DFT results

According to DFT-r2SCAN, a Sn-for-Si substitution (site 2 of 2) in MgBeSi2As4 in I-4, #82 (1 in every 16 substituted) has a length of lattice vector a of 5.597 angstrom, a lattice parameter c of 10.91 angstrom, an average distance from the dopant site to its 4 nearest neighbors of 2.604 angstrom and a per-atom volume change ΔV/V0 of 0.977 %. At the DFT-r2SCAN level, a Br-for-B substitution in CuAl2-type Cr2B (1 in every 8 substituted) shows a length of lattice vector a of 5.192 angstrom, a lattice parameter c of 4.318 angstrom, an average distance from the dopant site to its 10 nearest neighbors of 2.345 angstrom and a per-atom volume change ΔV/V0 of 5.079 %. At the DFT-r2SCAN level, an Al-for-B substitution in bandylite (H4CuBO4Cl) (1 in every 4 substituted) shows a length of lattice vector a of 6.225 angstrom, a lattice parameter c of 5.721 angstrom, an average distance from the dopant site to its 4 nearest neighbors of 1.747 angstrom and a per-atom volume change ΔV/V0 of 3.998 %. At the DFT-PBEsol level, Tm2Si2O7 in C2/m, #12 (remark: not the ground state) shows a length of lattice vector a of 6.756 angstrom, a b of 8.979 angstrom, a lattice parameter c of 4.724 angstrom, a volumetric mass density of 5.999 g cm⁻³, a ⟨dNN⟩ of 1.742 angstrom and a β (conventional cell) of 102.2 degrees. Experimentally, it has a = 6.821, b = 8.906, c = 4.694 Å (single crystal, 293 K, single-crystal X-ray diffraction, on the paper's own axes) and a density of 5.91 g/cm³ (type C (monoclinic), powder, X-ray density). At the DFT-r2SCAN level, a Cd-for-Al substitution in YPd2Al3 in P6/mmm, #191 (1 in every 18 substituted) shows a length of lattice vector a of 5.373 angstrom, a lattice parameter c of 4.218 angstrom, an average distance from the dopant site to its 8 nearest neighbors of 2.728 angstrom and a per-atom volume change ΔV/V0 of 0.944 %. At the DFT-PBEsol level, PrFe4As12 in Im-3, #204 shows a length of lattice vector a of 8.212 angstrom. Measurements on it find a = 8.31 Å (filled skutterudite, LaFe4P12 type, single crystal, single-crystal x-ray diffraction). At the DFT-PBEsol level, ScNi7 in P-6m2, #187 shows a length of lattice vector a of 5.048 angstrom and a lattice parameter c of 4.088 angstrom. At the DFT-r2SCAN level, Ba2ZnO2Cl2 in C2/m shows a length of lattice vector a of 11.62 angstrom, a b of 4.164 angstrom and a lattice parameter c of 7.863 angstrom. According to DFT-HSE06, a Se-for-N substitution in AgCNS in Pnnm, #58 (12.5% Se substitution) has a length of lattice vector a of 7.376 angstrom, a b of 11.75 angstrom, a lattice parameter c of 4.224 angstrom, a mean separation between the doped site and its nearest neighbour (NN) of 1.753 angstrom and a per-atom volume change ΔV/V0 of 3.652 %. At the DFT-HSE06 level, a Te-for-S substitution in a sheet of InGeS3 (16.7% Te substitution) shows a length of lattice vector a of 6.425 angstrom, a vertical distance between the top and bottom atoms of 3.696 angstrom, a mean separation between the doped site and its nearest neighbour (NN) of 2.537 angstrom and a per-atom area change ΔA/A0 of 4.363 %. At the DFT-r2SCAN level, Ag5Cu3 in Pmm2, #25 shows a length of lattice vector a of 2.843 angstrom, a b of 5.763 angstrom and a lattice parameter c of 7.400 angstrom. According to r2SCAN+D3(BJ), TaWS4 in R3m, #160 has a length of lattice vector a of 3.245 angstrom and a lattice parameter c of 36.58 angstrom. At the DFT-HSE06 level, CaSnZn2O4 in Pmm2, #25 shows a length of lattice vector a of 3.560 angstrom, a b of 7.085 angstrom, a lattice parameter c of 5.152 angstrom, a volumetric mass density of 4.518 g cm⁻³, a ⟨dNN⟩ of 2.051 angstrom and an average nearest-neighbor distance around Zn (CN = 4) of 2.013 angstrom. According to DFT-r2SCAN, Hf3ZrBi2P2 in P3m1, #156 has a length of lattice vector a of 3.844 angstrom and a lattice parameter c of 13.40 angstrom. At the DFT-HSE06 level, a Cl-for-Br substitution (3-fold site) in Rb2PoBr6 in I4/m, #87 (1 in every 24 substituted) shows a length of lattice vector a of 7.769 angstrom, a lattice parameter c of 11.43 angstrom, a mean separation between the doped site and its nearest neighbour (NN) of 2.611 angstrom and a per-atom volume change ΔV/V0 of -0.536 %. According to r2SCAN+D3(BJ), Hf2Nb2S7Te in Cm, #8 has a length of lattice vector a of 25.08 angstrom, a b of 3.512 angstrom and a lattice parameter c of 6.129 angstrom. According to r2SCAN+rVV10, a Ti-for-As substitution (3-fold site) in As2Se3 in C2/m, #12 (1 in every 12 substituted) has a length of lattice vector a of 13.63 angstrom, a b of 3.735 angstrom, a lattice parameter c of 9.568 angstrom, an average distance from the dopant site to its 3 nearest neighbors of 2.521 angstrom and a per-atom volume change ΔV/V0 of 0.337 %. At the DFT-PBEsol level, TaFePd14 in P4/mmm, #123 shows a length of lattice vector a of 5.491 angstrom and a lattice parameter c of 7.715 angstrom. At the DFT-PBEsol level, In2Ga2STe3 in R3m, #160 shows a length of lattice vector a of 4.142 angstrom, a lattice parameter c of 40.40 angstrom, a volumetric mass density of 6.505 g cm⁻³, a ⟨dNN⟩ of 2.877 angstrom and a separation of the closest pair of atoms of 2.749 angstrom. At the DFT-r2SCAN level, N substituting for O (next to 3 Sc) in BaSc2O4 in Cmcm (1 in 24) shows a length of lattice vector a of 3.256 angstrom, a b of 10.69 angstrom, a lattice parameter c of 10.90 angstrom, an average distance from the dopant site to its 3 nearest neighbors of 2.166 angstrom and a per-atom volume change ΔV/V0 of 0.469 %. According to DFT-r2SCAN, a Sb-for-B substitution in CuBS2 in I-42d, #122 (1 in every 8 substituted) has a length of lattice vector a of 5.043 angstrom, a lattice parameter c of 9.503 angstrom, an average distance from the dopant site to its 4 nearest neighbors of 2.541 angstrom and a per-atom volume change ΔV/V0 of 7.421 %. According to DFT-r2SCAN, epsilon-Ti2N in P42/mnm, #136 has a length of lattice vector a of 4.944 angstrom and a lattice parameter c of 3.028 angstrom. In the lab, it shows a = 4.946, c = 3.03 Å (β, TiO2 type). According to DFT-r2SCAN, an Au-for-Mg substitution in MgScZnIn in F-43m, #216 (1 in every 8 substituted) has a length of lattice vector a of 6.810 angstrom, an average distance from the dopant site to its 8 nearest neighbors of 2.901 angstrom and a per-atom volume change ΔV/V0 of -0.816 %. At the DFT-PBEsol level, an I-for-Cl substitution in RbBr2Cl in P-1, #2 (1 in every 6 substituted) shows a length of lattice vector a of 6.246 angstrom, a b of 7.048 angstrom, a lattice parameter c of 8.678 angstrom, a mean separation between the doped site and its nearest neighbour (NN) of 2.727 angstrom and a per-atom volume change ΔV/V0 of -3.482 %.